{"formula": "In2GaAlSb4", "sg": "Pmm2", "case": "+1.5% uniaxial strain along [010]", "xc": "DFT-r2SCAN", "energy relative to the unstrained cell [meV/atom]": 1.571, "uniaxial stress, positive in tension [GPa]": 1.042}
{"formula": "CoFe₂Ni₂", "sg": "#139", "xc": "DFT-PBE", "volume [Å³ per atom]": 11.4}
{"formula": "Co₃FeMnNi₃", "sg": "#166", "case": "under biaxial strain of -0.8% in the (0001) plane", "xc": "DFT-PBEsol", "magnetic moment [μB per atom]": 1.37}
{"formula": "Cs2SnBrClI4", "sg": "I4mm", "case": "-1.5% biaxial strain in the (001) plane", "xc": "DFT-r2SCAN", "calculated smallest direct gap [eV]": 0.626}
{"formula": "AlSn", "sg": "#187", "case": "-1.5% [0001] uniaxial strain", "xc": "DFT-r2SCAN", "calculated band gap [eV]": 0.00}
{"formula": "BaMn₂O₆Sr", "sg": "#187", "case": "+2.4% [11̄00] uniaxial strain", "xc": "PBE0", "remark": "not the ground state", "magnetic moment [μB per atom]": 0.60}
{"formula": "InGa2P3", "sg": "I-4m2", "case": "-3.6% uniaxial strain along [100]", "xc": "DFT-PBEsol", "remark": "doubtful", "electron effective mass [electron masses]": 0.10}
{"formula": "MnFeNi2P2", "sg": "Pmn21", "xc": "DFT-PBEsol", "magnetic moment [μB per atom]": 0.48}
{"formula": "2H-AsGa", "case": "+2.4% (0001) biaxial strain, out-of-plane dimension fixed", "observed": "AsGa (P63mc): highest zone-centre phonon 267 cm⁻¹ (nanostructure, Raman scattering at room temperature)", "xc": "PET-OMat-S+D3(BJ) (machine-learned potential)", "remark": "without LO-TO splitting", "highest zone-center phonon [cm⁻¹]": 249}
{"formula": "S₄SeZn₅", "sg": "#160", "case": "under 6 GPa", "xc": "DFT-PBEsol", "hole mass (harmonic mean over directions) [m_e]": 0.395}
{"formula": "FeCoB", "sg": "Pbcm", "case": "+1.5% uniaxial strain along [001]", "xc": "MACE-MPA-0 (machine-learned potential)", "energy relative to the unstrained cell [meV/atom]": 1.894, "uniaxial stress, positive in tension [GPa]": 4.611}
{"formula": "HfS₄Zr", "sg": "#164", "case": "-2.4% [11̄00] uniaxial strain", "xc": "PBE+D3(BJ)", "remark": "without LO-TO splitting", "highest zone-center phonon [cm⁻¹]": 353}
{"formula": "Al₂Ga₃InN₆", "sg": "#115", "case": "under biaxial strain of -2.25% in the (110) plane", "xc": "DFT-PBE", "strain normal to the (110) plane [%]": 2.303}
{"formula": "Ag₂S", "sg": "#224", "observed": "Ag2S (β): electron mass 0.23 m_e", "xc": "WC", "electron effective mass [electron masses]": 0.34}
{"formula": "Ag₂AlCo", "sg": "#123", "case": "under 6 GPa", "xc": "DFT-PBEsol", "remark": "doubtful", "density of states within about 0.2 eV of the Fermi level [states/eV per atom]": 0.561}
{"formula": "Mo₂RuSi₆", "sg": "#164", "case": "under 6 GPa", "xc": "rSCAN", "calculated band gap [eV]": 0.00}